DFT-HSE06 run on monoclinic lanthanum yttrium scandium oxide La3YSc4O12 (#6) finished: calculated least direct gap = 5.96 eV, density = 5.60 g/cm³, energy above competing phases = 16 meV/atom
HSE06 with spin-orbit coupling where it matters, at 300 K run on double perovskite Ba2MgO6W (#225) finished: density-of-states mass of the electrons in HSE06 = 3.01 mₑ
DFT-r2SCAN run on tetragonal Pd12InBi3 intermetallic (#123), (112) surface plane finished: work function = 4.37 eV
DFT-r2SCAN run on orthorhombic titanium niobium carbide Ti2NbC3 (#62) finished: bulk modulus = 281 GPa
DFT-r2SCAN run on trigonal Nd3MgIn2 intermetallic (#164), (11-20) surface plane finished: surface energy = 0.93 J/m²
DFT-r2SCAN run on BaAg3Cd2 (P6/mmm) finished: bulk modulus = 56 GPa
r2SCAN+rVV10 run on MgBe4Te5 (I-4m2) finished: volume = 24.4 Å³ per atom
DFT-r2SCAN run on rhombohedral C20NTa8Zr12 (#160), NSP calculation finished: volume = 12.1 Å³ per atom
DFT-HSE06 run on BaSrZnWO6 (F-43m) finished: calculated least direct gap = 4.65 eV, density = 7.29 g/cm³, energy above competing phases = 16 meV/atom [experiment: BaSrZnWO6 (Fm-3m): band gap = 3.5 eV (powder, 295 K, diffuse reflectance)]
DFT-r2SCAN run on Ca13Nb3Si8O36 (P1) finished: volume = 13.0 Å³ per atom
r2SCAN+rVV10 run on tetragonal Ti3Tc2Zn intermetallic (#123) finished: volume = 14.9 Å³ per atom
r2SCAN+rVV10 run on BiAsTe3 (P21/m), neutral Te vacancy finished: change of the net moment by a vacancy = 0.00 μB
DFT-r2SCAN run on orthorhombic NiRu2Al3 intermetallic (#65) finished: bulk modulus = 205 GPa
r2SCAN, against HSE06's band edges run on Ag2CdGeS4 (Pna21), Fe on Ge's site finished: defect's donor level, below the conduction-band bottom = 1.59 eV, defect's acceptor level, above the valence-band top = 0.87 eV, defect's deepest level, from the nearer band edge = 0.87 eV
G0W0 with the Bethe-Salpeter equation (from r2SCAN) run on orthorhombic yttrium aluminum oxide Y3AlO6 (#36) (remark: estimated for the indirect exciton, with the direct one at 6.26 eV) finished: calculated optical gap by G0W0 and the Bethe-Salpeter equation = 6.12 eV
DFT-r2SCAN run on Y5Mg24 (I-43m), (110) surface finished: work function = 3.45 eV